Crystal	Symmetry	Case	Theory	Remark	Result	experiment
B1 TiC (001) surface	-	12.9-Å-thick slab	PET-OMAD-S (machine-learned potential)	-	surface energy σ 1.96 J/m^2	TiC (Fm-3m): mean surface energy 1.19 J/m² (polycrystal)
orthorhombic TiGeO4 (010) surface	#65	12.9-Å-thick slab	HSE06	-	theoretical lowest direct bandgap 2.888 eV	-
pyrite-type ZnSe2	Pa-3	(110) surface, 6.7 Å film	HSE06	-	theoretical band gap E_g 1.65 eV	-
rhombohedral MoSnPtSe6	#146	two-dimensional structure, 1 layer thick	r2SCAN+rVV10	doubtful	effective mass of electrons 1.13 m_0	-
rhombohedral AlBN2 (11-20) surface	#160	7.2-Å-thick slab	HSE03	-	theoretical band gap E_g 2.76 eV	-
trigonal GaBN2 (11-20) surface	#156	4.3-Å-thick slab	PBEsol	-	surface energy σ 1.20 J/m^2	-
tetragonal CuSnO2	#99	two-dimensional structure, number of layers: 2	LDA	doubtful	cleaving energy 0.45 J/m^2	-
orthorhombic SnNiRuSi (100) surface	#31	5.5-Å-thick slab	PBE	-	mean distance to the closest neighbouring atom 2.358 Å; slab thickness d between the centres of the outermost atoms 3.907 Å; shortest interatomic distance 2.237 Å	-
ringwoodite (Mg2SiO4)	-	neutral vacant Si site, 56-atom simulation cell, with respect to the elemental phases	MACE-MPA-0+D3(BJ) (machine-learned potential)	-	defect formation energy 15.77 eV	-
trigonal ordered Mg0.25Zn0.75O	#156	neutral vacant O site (site 2 of 4), 32-atom simulation cell, with respect to the elemental phases	MACE-MPA-0 (machine-learned potential)	-	defect formation energy 4.91 eV	-
Al3GaTe2SeS	-	sheet	revPBE+D3	doubtful: it includes the strain energy of another functional's geometry	mixing energy relative to isostructural Al4Te2SeS and Ga4Te2SeS sheets 7.767 meV per atom	-
B2 CsCl (110) surface	-	14.1-Å-thick slab	HSE06	-	IP 6.34 eV	CsCl (Pm-3m): ionisation energy 7.71 eV (photoelectric threshold)
rhombohedral AlNi (10-10) surface	#166	4.7-Å-thick slab	PBEsol	-	mean distance to the closest neighbouring atom 2.381 Å; slab thickness d between the centres of the outermost atoms 4.014 Å; shortest interatomic distance 2.355 Å	-
trigonal Mo2Nb	#164	-	SevenNet-0 (machine-learned potential)	-	ΔE_f -0.18 eV/atom	-
trigonal ordered In0.5Ga0.5N	#156	neutral vacant In site (site 1 of 2), +2.4% biaxial strain in the (0001) plane of the ordered structure, 32-atom supercell	PBE	-	theoretical widest band gap in the vicinity of the Fermi level 0.221 eV; theoretical energy gap between occupied and unoccupied states 0.000 eV	In0.5Ga0.5N (alloy, wurtzite, P63mc): band gap 1.75 eV (film, 295 K, optical absorption)
beta-Sn (110) surface	#141	12.4-Å-thick slab	PBEsol	-	mean distance to the closest neighbouring atom 2.996 Å; slab thickness d between the centres of the outermost atoms 10.34 Å; shortest interatomic distance 2.980 Å	-